NiRu3 [#25]
functional: MACE-MPA-0 (machine-learned potential)
polycrystalline shear modulus in the Voigt-Reuss-Hill approximation: 145.6 GPa
VRH-averaged elastic modulus E: 375.3 GPa
ν_H: 0.289
longitudinal sound velocity v_l (polycrystalline): 6.565 km/s
polycrystalline shear wave velocity: 3.575 km/s
θ_D^el: 502.5 K

S3Se3SnW2 [#8], (001) biaxial strain, ε_∥ = +1.6%, ε_⊥ = 0
functional: r²SCAN50
calculated bandgap: 2.42 eV

IrNi2Y3 [#123]
functional: HSE03
wavenumber of the lowest-lying optical phonon at the Brillouin zone centre (negative if imaginary): 58.71 cm^-1

Cd2Hg2SSeTe2 [Amm2]
functional: PET-OMAD-S (machine-learned potential)
polycrystalline shear modulus in the Voigt-Reuss-Hill approximation: 12.90 GPa
VRH-averaged elastic modulus E: 35.42 GPa
frequency of the highest optical mode at Γ in the computed cell: 227.3 cm^-1
energy relative to the composition-weighted average of Hg4SSeTe2 and Cd4SSeTe2 in their Amm2 forms: 3.801 meV per atom
ν_H: 0.373
longitudinal sound velocity v_l (polycrystalline): 3.065 km/s

Pd6YZn [#123]
functional: r²SCAN
calculated bandgap: 0.00 eV

Mg2PbSe4 [#121]
functional: r²SCAN
formation enthalpy: -0.87 eV atom⁻¹

Ta5W [#10]
functional: optB88-vdW
DOS within ~0.4 eV of E_F: 1.150 states/eV per atom

MgNb2Ti [#123]
functional: MACE-MPA-0 (machine-learned potential)
formation enthalpy: 0.13 eV atom⁻¹

trigonal Se [#152], ε_[0001] = +1%, uniaxial
functional: rVV10
calculated direct band gap: 0.529 eV
expt.: unstrained Se (P3221): smallest direct gap = 1.95 eV (at an unstated temperature)

BiLiRuTi [#216]
functional: PET-OMat-S+D3(BJ) (machine-learned potential)
wavenumber of the lowest-lying optical phonon at the Brillouin zone centre (negative if imaginary): 177.1 cm^-1

BaSb2Sr2 [#164]
functional: GGA-PBEsol
volume: 39.0 A^3/atom

Ir2O6Sr [#162]
functional: GGA-PBEsol
C13: 55.75 GPa
C33: 84.89 GPa
C44: 35.12 GPa
maximum local spin moment: 0.065 μ_B
ν_H: 0.337
longitudinal sound velocity v_l (polycrystalline): 4.340 km/s

AgScTi [#129]
functional: HSE
volume: 19.3 A^3/atom

Mg4Zn4Se3S5 [P1]
functional: GGA-PBEsol
direction-averaged hole mass m_h (harmonic mean): 0.498 m_0
polycrystalline shear modulus in the Voigt-Reuss-Hill approximation: 21.80 GPa
VRH-averaged elastic modulus E: 58.57 GPa
frequency of the highest optical mode at Γ in the computed cell: 354.0 cm^-1
energy relative to the composition-weighted average of MgZnS2 and MgZnSe2 in their Pna21 forms: 1.394 meV per atom
ν_H: 0.343

Al5Co4Nb [#123]
functional: HSE
bulk elastic modulus: 191 GPa

Co4FeNi [#156]
functional: PBEsol+SOC
calculated bandgap: 0.00 eV

PtRu3Sc2 [#166]
functional: SevenNet-l3i5 (machine-learned potential)
wavenumber of the lowest-lying optical phonon at the Brillouin zone centre (negative if imaginary): 44.22 cm^-1

Cd2S3TeZn2 [#160], under biaxial strain of -2% in the (0001) plane
functional: MACE-MPA-0 (machine-learned potential)
E(ε) − E(0): 5.049 meV per atom
mean in-plane stress σ_∥ (positive = tensile): -1.635 GPa

Li3NbO4 [#139], under biaxial strain of +0.75% in the (110) plane
functional: r²SCAN+D3(BJ)-ATM
remark: without LO-TO splitting
highest phonon wavenumber at q = 0 (without LO–TO splitting): 698 cm^-1

AgCuP2Sr2 [#187]
functional: HSE
remark: doubtful: it includes the strain energy of another functional's geometry
formation enthalpy: -0.86 eV atom⁻¹

AuCuZr4 [#65]
functional: r²SCAN
DOS within ~0.2 eV of E_F: 0.578 states/eV per atom

Ag3As11 [#8], (001) biaxial strain, ε_∥ = +2%, ε_⊥ = 0
functional: MACE-MPA-0 (machine-learned potential)
wavenumber of the lowest-lying optical phonon at the Brillouin zone centre (negative if imaginary): 42.05 cm^-1

Ga2Hf2MoV [#115]
functional: r²SCAN
formation enthalpy: -0.44 eV atom⁻¹

brookite O2Ti [#61], +2.25% shear deformation between [100] and [001]
functional: GGA-PBEsol
remark: without LO-TO splitting
highest phonon wavenumber at q = 0 (without LO–TO splitting): 844 cm^-1
expt.: unstrained O2Ti (rutile, P42/mnm): highest zone-centre phonon = 826 cm⁻¹ (B2g, highest Raman-active mode)